Simulation summary

We ran GFN1-xTB (tight binding) on In4GaN5 in I-4 and found that its average volume per atom is 16.3 Å3/atom. When PbCd$_{4}$Se$_{5}$ in I$\bar{4}$, no. 82 is calculated with r2SCAN, the average volume per atom is 30.9 Å3/atom. We ran PBEsol on HfWO$_{5}$ in Pm, no. 6 and found that its average volume per atom is 13.6 Å3/atom. We ran HSE06 on NaBaVF$_{6}$ in P312, no. 149 (+1% biaxial strain in the (0001) plane) and found that its average volume per atom is 16.7 Å3/atom. When TiAlMo$_{5}$ in Fmm2, no. 42 (at 1.5 GPa) is calculated with HSE06, the average volume per atom is 15.3 Å3/atom. When PVO4 (Cmcm) is measured, the volume is 10.65 Å³/atom (diffraction). When PVO4 in Cmcm is calculated with MACE-MPA-0 (machine-learned potential), the average volume per atom is 10.4 Å3/atom. We ran PET-OMat-S (machine-learned potential) on Cs2RbTl3I6 in C2/m (-3.6% biaxial strain in the (001) plane) and found that its average volume per atom is 49.7 Å3/atom. When Sc$_{4}$PSeS$_{2}$ in P2/m, no. 10 is calculated with PBEsol, the average volume per atom is 18.0 Å3/atom. When Ba$_{2}$ZnMoO$_{6}$ in Fm$\bar{3}$m, no. 225 is calculated with HSE06, the average volume per atom is 13.3 Å3/atom. We ran SevenNet-0 (machine-learned potential) on CdCrSi4O10 in P4/ncc and found that its average volume per atom is 13.3 Å3/atom. We ran PET-OMat-S (machine-learned potential) on Nb$_{3}$CrAl$_{2}$Si$_{2}$ in P3m1, no. 156 and found that its average volume per atom is 17.0 Å3/atom. We ran MS-B86bl on In6AlP5Sb2 in R3m and found that its average volume per atom is 27.9 Å3/atom. When Au$_{5}$Al in P4/mmm, no. 123 is calculated with EAM (force field), the average volume per atom is 17.3 Å3/atom. We ran r2SCAN on MgHfPtZn in P$\bar{4}$2m, no. 111 and found that its average volume per atom is 17.0 Å3/atom. We ran HSE06 on BaNiCu$_{2}$ in R$\bar{3}$m, no. 166 and found that its average volume per atom is 21.1 Å3/atom. When Cu$_{3}$AsS$_{3}$Se in Amm2, no. 38 is calculated with r2SCAN, the average volume per atom is 18.9 Å3/atom.